Calculated properties

La₃MgN (P4/mmm, tetragonal) was studied in PBEsol, where its cell volume per atom equals 25.9 Å³/atom. AgCNS (Pnnm) (+0.75% biaxial strain in the (001) plane) was studied in LDA, where its cell volume per atom equals 18.3 Å³/atom. Experimentally, unstrained AgCNS (Pnnm) has a volume of 20.16 Å³/atom (diffraction). Within PBEsol, Sr₂AsI (R-3m, rhombohedral) is found to have a cell volume per atom of 34.6 Å³/atom. Sc₃SnTe₂ (Immm, orthorhombic) was studied in N12, where its cell volume per atom equals 24.0 Å³/atom. Within HISS, CuAlF₆ (R-3, rhombohedral) is found to have a cell volume per atom of 11.0 Å³/atom. VPd₂Al (Fm-3m, cubic) was studied in HSE06 (remark: not the ground state), where its cell volume per atom equals 14.8 Å³/atom. Within MS1, ZrAl₂Ge (I4/mmm, tetragonal) is found to have a cell volume per atom of 17.3 Å³/atom. V₅RuGe₂ (P-4m2, tetragonal) was studied in HSEsol, where its cell volume per atom equals 12.7 Å³/atom.